quartz-type GaPO4: calculated and measured properties

Formation energy: calculated: MACE-MPA-0 (machine-learned potential) -2.3 eV/atom; DFT (PBEsol) -2.209 eV/atom; SevenNet-l3i5 (machine-learned potential) -2.119 eV/atom; HSEsol -2.316 eV/atom; DFT (LDA) -2.457 eV/atom; SevenNet-0+D3(BJ) (machine-learned potential) -2.185 eV/atom; DFT (PBE) -2.098 eV/atom; DFT (r2SCAN) -2.312 eV/atom; r2SCAN+rVV10 -2.347 eV/atom; hybrid DFT (HSE06) -2.248 eV/atom; SevenNet-0 (machine-learned potential) -2.161 eV/atom | expt.: -1413 kJ/mol, or -2.441 eV/atom (formation enthalpy, trigonal)
C13: calculated: DFT (r2SCAN) 25.2 GPa | expt.: 24.9 GPa (experiment quoted from Wallnöfer et al.); 24.87 GPa (alpha-quartz type, single crystal, 298 K)
Lattice constant a: calculated: DFT (PBE) 5.01 Å; DFT (LDA) 4.831 Å; DFT (r2SCAN) 4.905 Å; DFT (PBEsol) 4.924 Å | expt.: 4.873 Å (173 K, diffraction); 4.899 Å (293 K, diffraction); 4.92 Å (powder, X-ray diffraction)